Simulation summary

Within GFN1-xTB (tight binding), diamond-cubic germanium (Fd-3m) is found to have a Poisson's ratio ν_H in the Hill approximation of 0.294, an aggregate compressional wave velocity V_P of 4.791 km/s, a polycrystalline shear wave velocity of 2.587 km/s and a Debye temperature from elastic constants of 296.4 K. Experimentally, it has a Poisson's ratio of 0.28, a longitudinal speed of sound of 5400 m/s, a transverse speed of sound of 3.207 km/s (cubic, 0 K) and a Debye temperature of 374 K (pure).

Within rigid-ion Morse (force field), BaO6SrZr2 (Fm-3m) is found to have a Poisson's ratio ν_H in the Hill approximation of 0.261, an aggregate compressional wave velocity V_P of 7.448 km/s, a polycrystalline shear wave velocity of 4.234 km/s and a Debye temperature from elastic constants of 573.6 K.

Within DFT-PBEsol, sodium oxide (Na2O) (Fm-3m) is found to have a Poisson's ratio ν_H in the Hill approximation of 0.229, an aggregate compressional wave velocity V_P of 6.133 km/s, a polycrystalline shear wave velocity of 3.637 km/s and a Debye temperature from elastic constants of 496.6 K.

Within DFT-PBE, bcc tungsten is found to have a Poisson's ratio ν_H in the Hill approximation of 0.292, an aggregate compressional wave velocity V_P of 5.152 km/s, a polycrystalline shear wave velocity of 2.793 km/s and a Debye temperature from elastic constants of 366.9 K. In the lab, W (Im-3m) shows a Poisson's ratio of 0.28 (bulk), a longitudinal speed of sound of 5.18 km/s (ultrasonic), a transverse speed of sound of 2.89 km/s (ultrasonic) and a Debye temperature of 384.3 K (from elastic constants, ultrasonic elastic constants at low temperature).